DFT results

[MACE-MPA-0+D3(BJ) (machine-learned potential)] aluminate sodalite Sr4Al6O12S, Sn at the Al position (SnAl), 1 in every 12 substituted: ΔE_sub = 5.29 eV
[r2SCAN] Pd9CuZn2 (space group #123), Al at the Zn position (AlZn), 1 in every 8 substituted: DOS within ~0.4 eV of E_F = 0.799 states/eV per atom
[HSE06] corundum-type gallium(III) oxide, Hg at the Ga position (HgGa), 1 in every 16 substituted: computed largest energy gap near the Fermi level = 2.811 eV, computed E_LUMO − E_HOMO = 0.000 eV, total magnetization of the cell = 1 μB, largest local spin magnetic moment μ_spin = 0.201 μB [measured: undoped Ga2O3 (α, corundum, R-3c): band gap = 5.1 eV]
[MACE-MPA-0 (machine-learned potential)] Cu4Hg2Sn2SeSTe6 (space group #8): formation enthalpy = -0.20 eV per atom
[HISS] Hf2TiSiC4 (space group #156), (11-20) surface plane, 8.5 Å thick layer: electron affinity = 2.38 eV
[TM] HfZr2STe5 (space group Cm), sheet, 1 layer: DOS within ~0.2 eV of E_F = 0.227 states/eV per atom
[PBEsol] Ga3Al5P7As (space group #160), neutral native Ga interstitial (Ga_{i}), supercell size: 48 atoms (remark: doubtful): total magnetization of the cell = 0.160 μB, largest local spin magnetic moment μ_spin = 0.005 μB
[r2SCAN] BaMo2F8 (space group Immm), neutral Cu interstitial, 33-atom cell, from the pure elements (remark: not the ground state): E_form = 3.39 eV
[HSE12s+SOC] Mg2PdAu3Zn10 (space group #8) (remark: doubtful: it includes the strain energy of another functional's geometry): ΔE_mix vs. Immm MgPd2Zn5 and Immm MgAu2Zn5 = 3.673 meV/atom
[r2SCAN+D3(BJ)] WMoSe3Te (space group P-3m1): formation enthalpy = -0.53 eV per atom
[r2SCAN+SOC] LaIr4Ge6 (space group #121), (001) surface plane, 4.5 Å thick layer: surface formation energy = 1.30 J/m2
[r2SCAN] Sc3Zr3MnBi2 (space group #189): formation enthalpy = -0.43 eV per atom
[HISS] PtPdNi2Si2 (space group P4mm): DOS within ~0.4 eV of E_F = 0.103 states/eV per atom
[HSE06] Si4Ge3Sn (space group C2), C substituting for Sn, 1 in 6: computed largest energy gap near the Fermi level = 0.791 eV, computed E_LUMO − E_HOMO = 0.791 eV
[HSE06+D3(BJ)] beta-InSe (space group P63/mmc), neutral Se vacancy, 32-atom cell: computed largest energy gap near the Fermi level = 0.836 eV, computed E_LUMO − E_HOMO = 0.836 eV [measured: undoped InSe (P63/mmc): band gap = 1.27 eV (300 K, optical absorption)]
[TM] ScHfCuGa (space group #216): DOS within ~0.4 eV of E_F = 0.770 states/eV per atom